First-principles data

Compound & Symmetry & Case & Theory & Cell volume per atom [Å3/atom] & measured \\
\hline
elemental ruthenium & - & pressure: 16 GPa & GFN1-xTB (tight binding) & 13.2 & Ru (P63/mmc) at ambient pressure: volume = 13.57 Å³/atom (diffraction) \\
Pt$_{2}$Ni$_{3}$Cu$_{5}$ & C2/m & - & EAM (force field) & 11.6 & - \\
AlB5N6 & R32 & -2% biaxial strain in the (0001) plane & GFN1-xTB (tight binding) & 10.0 & - \\
MnFe2 & P-3m1 & -4.5% biaxial strain in the (0001) plane & r²SCAN & 9.4 & - \\
6H-carborundum & - & - & PET-OMat-S (machine-learned potential) & 10.5 & volume = 10.36 Å³/atom (6-layer polytype, diffraction) \\
ferroelectric lithium metaniobate & R3c & Cc input geometry & MACE-MPA-0 (machine-learned potential) & 11.2 & volume = 10.55 Å³/atom (diffraction) \\
Al$_{2}$GaAs$_{3}$ & I-4m2 & - & GGA-PBE & 23.6 & - \\
full-Heusler TiNi$_{2}$In & - & - & GGA-PBEsol & 13.8 & - \\
tetragonal monostrontium ruthenate & I4/mcm & biaxially strained by -1.6% in the (001) plane & MACE-MPA-0 (machine-learned potential) & 12.4 & unstrained SrRuO3 (Pnma): volume = 12.08 Å³/atom (diffraction) \\
AuAl & R-3m & - & revPBE+D3(BJ) & 15.9 & - \\
SnSi$_{2}$GeO$_{8}$ & P1 & - & AM05 & 16.4 & - \\
PbGe$_{7}$ & Amm2 & - & rev-vdW-DF2 & 26.2 & - \\
Pb2SeTe & P3m1 & - & GGA-PBEsol & 38.6 & - \\
Ta$_{8}$CN$_{7}$ & Pm & [100] axis strained uniaxially by -1.5% & PET-MAD-S 1.6 (machine-learned potential) & 13.1 & - \\
HfZrCN & P4/mmm & - & PET-OMAD-S (machine-learned potential) & 12.0 & - \\
germanium & - & - & WC & 23.0 & volume = 22.64 Å³/atom (298 K, diffraction) \\
CdZnNbVO$_{7}$ & P1 & biaxially strained by -1% in the (001) plane & GGA-PBE & 14.4 & - \\
Au2TiMoO6 & P4/mmm & - & CHGNet 0.3.0 (machine-learned potential) & 12.4 & - \\
Zn$_{6}$S$_{3}$SeTe$_{2}$ & Pmm2 & - & Stillinger-Weber (force field) & 23.3 & - \\
BaPbSn$_{2}$O$_{6}$ & Amm2 & - & GGA-PBEsol & 14.0 & - \\
Ru2Ir & P-3m1 & - & GGA-PBE & 14.0 & - \\
Pb$_{2}$HfSnO$_{6}$ & P4/mmm & - & SevenNet-l3i5 (machine-learned potential) & 14.2 & - \\
cubic lanthanum aluminium oxide & Pm-3m & - & PBE+D3(BJ) & 10.9 & volume = 11.08 Å³/atom (diffraction) \\
BiSb3SeTe5 & Imm2 & +0.75% biaxial strain in the (001) plane & PET-OMAD-S (machine-learned potential) & 30.4 & - \\